Simulation summary

Ga2Al2PSb3 in R3m
functional: PBEsol
remark: without LO-TO splitting
ω_max(Γ): 416 cm⁻¹

ZnBeGeSiAs4 in I-4, no. 82
functional: PBEsol
remark: without LO-TO splitting
ω_max(Γ): 509 cm⁻¹

InSbGeTe4 in R3m, no. 160, (0001)-plane biaxial strain: +1%
functional: rVV10
remark: without LO-TO splitting
ω_max(Γ): 153 cm⁻¹

CoAl4 in R-3m
functional: PET-OMat-S (machine-learned potential)
remark: without LO-TO splitting
ω_max(Γ): 354 cm⁻¹

InGa2Al3As6 in P3m1, +4.5% biaxial strain in the (0001) plane, other dimensions held
functional: GFN1-xTB (tight binding)
remark: without LO-TO splitting
ω_max(Γ): 321 cm⁻¹

ZnCoMn2 in P4mm, no. 99, at 5 GPa
functional: PET-OMat-S (machine-learned potential)
remark: without LO-TO splitting
ω_max(Γ): 270 cm⁻¹

MnSr2O3 in Immm, no. 71
functional: rigid-ion Morse (force field)
remark: doubtful: it relaxed to a cell whose proportions differ from the given one's by over 8%; without LO-TO splitting
ω_max(Γ): 574 cm⁻¹

AgBa2As in R-3m, no. 166
functional: LDA
remark: without LO-TO splitting
ω_max(Γ): 130 cm⁻¹

IrRuY in Imma, no. 74, (001)-plane biaxial strain: -3%
functional: r2SCAN
remark: without LO-TO splitting
ω_max(Γ): 253 cm⁻¹

beta-AlAgO2
functional: MACE-MPA-0 (machine-learned potential)
remark: without LO-TO splitting
ω_max(Γ): 814 cm⁻¹
measured: AlAgO2 (3-layer polytype, R-3m): highest zone-centre phonon 711 cm⁻¹ (powder, Raman)

AuNiAg4 in P4/mmm, no. 123, with the lattice vectors of Rh4NiAu
functional: MACE-MPA-0 (machine-learned potential)
remark: without LO-TO splitting
ω_max(Γ): 263 cm⁻¹

SnZnCu2SeTe3 in Cm, no. 8
functional: r2SCAN
remark: without LO-TO splitting
ω_max(Γ): 203 cm⁻¹